Simulation summary

According to PBE+D3(BJ), WNbS2Se2 in P3m1 has an electronic density of states near the Fermi level (within about 0.2 eV) of 0.462 states/eV per atom. According to DFT (PBEsol), the Co-Ag-Cu compound CoAg2Cu in Ama2 (+2% axial strain along [010] at fixed cross-section) has an electronic density of states near the Fermi level (within about 0.2 eV) of 0.757 states/eV per atom, a spin polarization near E_F of -56.99 %, a largest atomic spin magnetic moment of 1.590 μ_B, a total energy per atom referenced to zero strain of 2.741 meV/atom and a σ_uniaxial (tensile > 0) of 3.084 GPa. According to DFT (PBEsol), Co3Ni in P2/m (+1.5% uniaxial strain along [001], other dimensions held) has an electronic density of states near the Fermi level (within about 0.2 eV) of 0.872 states/eV per atom, a spin polarization near E_F of -65.23 %, a largest atomic spin magnetic moment of 1.661 μ_B, a total energy per atom referenced to zero strain of 3.153 meV/atom and a σ_uniaxial (tensile > 0) of 6.500 GPa. According to DFT (r2SCAN), TiMo3N4 in P-6m2 has an electronic density of states near the Fermi level (within about 0.2 eV) of 0.424 states/eV per atom. At the DFT (r2SCAN) level, Pt2GeSi in Pmn21 (+1% biaxial strain in the (010) plane) shows an electronic density of states near the Fermi level (within about 0.2 eV) of 0.233 states/eV per atom. According to DFT (PBEsol), η2-AlCu in C2/m (+1% biaxial strain in the (001) plane) has an electronic density of states near the Fermi level (within about 0.2 eV) of 0.204 states/eV per atom, a total energy per atom referenced to zero strain of 1.770 meV/atom and a mean biaxial stress (tension positive) of 2.211 GPa. According to DFT (PBEsol), MoCo3 in P-6m2 has an electronic density of states near the Fermi level (within about 0.2 eV) of 1.101 states/eV per atom, an average electron speed at the Fermi level of 3.021 10⁵ m/s, a spin polarization near E_F of -25.69 % and a largest atomic spin magnetic moment of 1.675 μ_B. According to DFT (r2SCAN), rock salt CoH has an electronic density of states near the Fermi level (within about 0.2 eV) of 0.434 states/eV per atom, an average electron speed at the Fermi level of 4.079 10⁵ m/s, a spin polarization near E_F of -58.41 %, a G_VRH of 122.2 GPa, a Hill-averaged Young's modulus of 308.3 GPa and a single-crystal elastic constant C11 of 367.2 GPa. According to PBE+SOC, zirconium molybdenum silicide (ZrMoSi2) in R-3m has an electronic density of states near the Fermi level (within about 0.2 eV) of 0.659 states/eV per atom and an average electron speed at the Fermi level of 3.212 10⁵ m/s. According to optB86b-vdW, ordered Zr0.5Ti0.5Ge in Pmma (+4.5% [010]/[001] shear strain) has an electronic density of states near the Fermi level (within about 0.2 eV) of 0.475 states/eV per atom. According to DFT (LDA), ordered Sn0.5Ge0.5 in I-4m2 has an electronic density of states near the Fermi level (within about 0.2 eV) of 0.124 states/eV per atom. At the DFT (PBEsol) level, hcp Hf in P63/mmc (+2% uniaxial strain along [11-20], other dimensions held) shows an electronic density of states near the Fermi level (within about 0.2 eV) of 0.805 states/eV per atom and an average electron speed at the Fermi level of 3.969 10⁵ m/s. According to DFT (PBEsol), the Pd-Co-Ni compound Pd2CoNi in Fm-3m (6 GPa) has an electronic density of states near the Fermi level (within about 0.2 eV) of 1.262 states/eV per atom, an average electron speed at the Fermi level of 2.421 10⁵ m/s, a spin polarization near E_F of -71.00 % and a largest atomic spin magnetic moment of 2.037 μ_B. At the DFT (r2SCAN) level, the Ta-Ru-Al compound TaRu2Al in P4/mmm (+5.4% [100]/[001] shear strain) shows an electronic density of states near the Fermi level (within about 0.2 eV) of 0.210 states/eV per atom, an average electron speed at the Fermi level of 4.828 10⁵ m/s, a total energy per atom referenced to zero strain of 16.00 meV/atom and a shear stress σ_s of 6.470 GPa. According to DFT (PBEsol), Ba2PtAuAs2 in P-6m2 (+0.75% biaxial strain in the (11-20) plane) has an electronic density of states near the Fermi level (within about 0.2 eV) of 0.355 states/eV per atom. At the DFT (PBEsol) level, Pt2CuIn in P4/mmm shows an electronic density of states near the Fermi level (within about 0.2 eV) of 0.270 states/eV per atom and an average electron speed at the Fermi level of 5.685 10⁵ m/s. At the SCAN level, the Mo-Co-Ni compound Mo2Co3Ni3 in P4mm (constrained to the Fe2Co3Ni3 lattice) shows an electronic density of states near the Fermi level (within about 0.2 eV) of 1.061 states/eV per atom. At the DFT (LDA) level, molybdenum nitride (MoN) in P63/mmc (+2% (0001) biaxial strain) shows an electronic density of states near the Fermi level (within about 0.2 eV) of 0.391 states/eV per atom, a total energy per atom referenced to zero strain of 17.49 meV/atom and a mean biaxial stress (tension positive) of 14.00 GPa. According to DFT (PBE), hexagonal close-packed Ni has an electronic density of states near the Fermi level (within about 0.2 eV) of 2.055 states/eV per atom, a spin polarization near E_F of -83.15 %, a largest atomic spin magnetic moment of 0.682 μ_B and an energy relative to fcc of 27.34 meV/atom. Measurements on Ni (Fm-3m) find an ordered moment of 0.6 μB (for Ni, reduced to saturation at 0 K). At the DFT (PBEsol) level, L11 CuPt in R-3m ((0001) plane strained biaxially by +1%, remaining dimensions unchanged) (remark: doubtful) shows an electronic density of states near the Fermi level (within about 0.2 eV) of 0.441 states/eV per atom. At the TPSS level, titanium niobium germanide (Ti2NbGe6) in C222 ((010) plane strained biaxially by -3%, remaining dimensions unchanged) shows an electronic density of states near the Fermi level (within about 0.2 eV) of 0.319 states/eV per atom, a total energy per atom referenced to zero strain of 36.25 meV/atom and a mean biaxial stress (tension positive) of -12.85 GPa. At the DFT (LDA) level, platinum nickel telluride (PtNiTe2) in P-3m1 (+0.75% strain applied along the [1-100] axis) shows an electronic density of states near the Fermi level (within about 0.2 eV) of 0.644 states/eV per atom. According to DFT (PBE), yttrium manganese oxide (YMnO3) in P63/mmc (constrained to the ScMnO3 lattice) has an electronic density of states near the Fermi level (within about 0.2 eV) of 0.119 states/eV per atom, a spin polarization near E_F of -25.30 % and a largest atomic spin magnetic moment of 3.706 μ_B. Experimentally, unstrained YMnO3 (hexagonal, P63cm) has an ordered moment of 2.9 μB (for Mn, 30 K, neutron powder diffraction). According to DFT (LDA), the Pt-Fe compound PtFe3 in P4/mmm (constrained to the MnFe3 lattice) has an electronic density of states near the Fermi level (within about 0.2 eV) of 1.297 states/eV per atom, an average electron speed at the Fermi level of 2.537 10⁵ m/s, a spin polarization near E_F of -33.69 % and a largest atomic spin magnetic moment of 2.382 μ_B. In experiments on unstrained PtFe3 (ordered fcc, Pm-3m), the ordered moment is 2.7 μB (for Fe). According to LAK, the Li-In compound Li3In2 in R-3m has an electronic density of states near the Fermi level (within about 0.2 eV) of 0.204 states/eV per atom. According to DFT (PBEsol), the Fe-Pt-Ni compound FePt2Ni in P4/mmm has an electronic density of states near the Fermi level (within about 0.2 eV) of 0.850 states/eV per atom, an average electron speed at the Fermi level of 3.219 10⁵ m/s, a spin polarization near E_F of -52.43 % and a largest atomic spin magnetic moment of 3.139 μ_B. According to WC+SOC, Rb2WBr6 in Fm-3m has an electronic density of states near the Fermi level (within about 0.2 eV) of 1.017 states/eV per atom. According to DFT (r2SCAN), PtAl2 in I4/mmm (-3% biaxial strain in the (001) plane) has an electronic density of states near the Fermi level (within about 0.2 eV) of 0.211 states/eV per atom, an average electron speed at the Fermi level of 9.768 10⁵ m/s, a total energy per atom referenced to zero strain of 27.23 meV/atom and a mean biaxial stress (tension positive) of -10.15 GPa. According to PBE+D3(BJ), Al6SiGe in P-6m2 (+3% uniaxial strain along [1-100], other dimensions held) (remark: doubtful: the k-mesh, or the interpolation on it, may be too coarse) has an electronic density of states near the Fermi level (within about 0.2 eV) of 0.456 states/eV per atom. At the DFT (PBEsol) level, ordered InTe0.5S0.5 in R-3m (0.5 GPa) shows an electronic density of states near the Fermi level (within about 0.2 eV) of 0.463 states/eV per atom and an average electron speed at the Fermi level of 7.638 10⁵ m/s. According to DFT (PBEsol), Tc2Al in I4/mmm has an electronic density of states near the Fermi level (within about 0.2 eV) of 0.537 states/eV per atom and an average electron speed at the Fermi level of 4.364 10⁵ m/s. At the DFT (r2SCAN) level, NbTaO4 in Cm shows an electronic density of states near the Fermi level (within about 0.2 eV) of 0.506 states/eV per atom.